crystal; space group; system; theory; remark; result; observed
Br4 Ge1 Rb2; I4/mmm; -; PET-MAD-S 1.6 (machine-learned potential); -; "elastic constant C44 4.48 GPa; Poisson's ratio (Hill) 0.308; polycrystalline longitudinal sound velocity 2.810 km/s; aggregate shear-wave velocity VS 1.480 km/s; elastic Debye temperature θD 148.3 K"; -
NbFe2Au8; C2/m; -; r2SCAN; -; net magnetic moment μ 0.59 μB per atom; -
In1 Mn1 Pt6; P4/mmm; +3.6% shear, axes [110] and [001]; PBEsol; -; "reflectance R at λ = 589 nm 62.56 %; real part of the complex refractive index at 589 nm 3.865; optical extinction coefficient at a wavelength of 589 nm 4.198; real part of the complex refractive index at 193 nm 1.782; optical extinction coefficient at a wavelength of 193 nm 1.730"; -
K2 Pd1 S2; Cmc21; -; PBEsol; -; elastic Debye temperature θD 237.1 K; -
antiperovskite Sc3TlC; -; -; PBEsol; -; bulk modulus 107 GPa; -
NdBiSbO4I; I4/mmm; -; HSE06; -; maximum spin magnetic moment on a single atom 2.829 Bohr magnetons; -
Cr1 In2 Ir2 Ni1 Ti2; P-4m2; -; BEEF-vdW; -; atomic volume 15.7 Å³/atom; -
Ag1 H3 K1; I4/mmm; -; MS1; -; E_form -0.04 eV atom⁻¹; -
Ba1 Fe1 P2 Pt1; F222; -; MACE-MPA-0 (machine-learned potential); -; elastic Debye temperature θD 275.0 K; -
C6 F1 I2 N3 O6; C2; at 2 GPa; optB88-vdW; -; atomic volume 14.3 Å³/atom; -
O1-nickel dioxide; P-3m1; -0.8% strain applied along the [1-100] axis; PBEsol0; -; computed direct band gap 3.683 eV; -
silver dicyanamide; Pnma; +2.4% isotropic strain within the (100) plane; mTASK; doubtful; mh* (harmonic average over directions) 3.012 mₑ; -
MgTe; I4/m; -; HSE06; -; computed band gap 2.38 eV; MgTe (phase not stated): band gap = 3.49 eV
Al4 As1 Bi5 Ga2; P3m1; fixed Ga2Al4AsSb5 cell; r2SCAN; -; "average nearest-neighbor distance 2.609 angstrom; average distance from the Bi site to its 4 nearest neighbors 2.660 angstrom"; -
Y2Ni3; Cmce; on the lattice of Sc2Ni3; HSE06; -; elastic Debye temperature θD 324.6 K; -
Co1 Ir1 Ru1 Ti1; F-43m; -; WC; -; net magnetic moment μ 0.80 μB per atom; -
Ba1 Bi1 K1 Te3; P21/m; -; PBEsol; -; average electron effective mass 0.27 mₑ; -
Pt1 Se3 Te1 V1; Cm; +2% isotropic strain within the (100) plane; r²SCAN+D3(BJ); doubtful: the average over energy may be far from the value at the Fermi level itself, and can even change the other way; "electronic DOS in a window of about ±0.2 eV centered on the Fermi energy 0.299 states/eV per atom; spin polarization near the Fermi level 41.96 %"; -
Ba1 Ga2 Te4; Cccm; -; PET-OMat-S (machine-learned potential); -; minimum optical phonon frequency ω_min at the Γ point (imaginary modes negative) 27.97 1/cm; -
Co5Ru4; I4/mmm; on the lattice of Co5Pt4; MS-B86bl; -; "electronic DOS in a window of about ±0.2 eV centered on the Fermi energy 1.020 states/eV per atom; spin polarization near the Fermi level 3.97 %; maximum spin magnetic moment on a single atom 1.907 Bohr magnetons"; -
Hf2 N2 Se1; P63/mmc; +0.8% isotropic strain within the (0001) plane; mBJ; -; computed direct band gap 2.637 eV; -
Mn1 Pb4 Se4 Te1; I-4; -; r2SCAN; -; "mh* (harmonic average over directions) 0.398 mₑ; maximum spin magnetic moment on a single atom 4.431 Bohr magnetons"; -
Cu1 F5 Zn1; C2/m; -; SevenNet-0 (machine-learned potential); without LO-TO splitting; highest phonon wavenumber at q = 0 (without LO–TO splitting) 561 1/cm; -
TiSnPtS6; R3; +2% biaxial strain in the (0001) plane; r²SCAN+D3(BJ); doubtful: the cells may differ in a second way, such as a distortion that only some of them made, so their differences needn't come from the stated change; computed direct band gap 0.835 eV; -
Cd1 S3 Sn2; Cmcm; -; r²SCAN+rVV10; -; E_form -0.56 eV atom⁻¹; -
Al2 As1 P1; P3m1; -; r2SCAN; -; minimum optical phonon frequency ω_min at the Γ point (imaginary modes negative) 67.23 1/cm; -
Sn3Ge2; Imm2; -; OFR2; -; electronic DOS in a window of about ±0.2 eV centered on the Fermi energy 0.068 states/eV per atom; -
Cd1 Sn1 Te4 Zn2; C2/m; -; HSE06; -; computed band gap 0.00 eV; -
Cu3 Mo3 Ru2; R32; -; HSE06; -; "elastic constant C33 307.4 GPa; elastic constant C44 67.71 GPa; Poisson's ratio (Hill) 0.338; polycrystalline longitudinal sound velocity 5.646 km/s; aggregate shear-wave velocity VS 2.794 km/s; elastic Debye temperature θD 389.3 K"; -
2H-molybdenum ditelluride; -; +4.5% shear, axes [1-100] and [0001]; r²SCAN+rVV10; -; "average nearest-neighbor distance 2.717 angstrom; shortest Mo–X distance (X in the first shell) 2.716 angstrom; maximum distance from Mo to its first-shell neighbors 2.725 angstrom"; -
Cl1 Ho1 O4 Sb2; P4/mmm; -; HSE06; -; "mh* (harmonic average over directions) 0.766 mₑ; maximum spin magnetic moment on a single atom 3.957 Bohr magnetons"; -
C6H6N4O2; P-1; -; r²SCAN+D3(BJ); -; atomic volume 9.0 Å³/atom; volume = 9.31 Å³/atom (153 K, diffraction)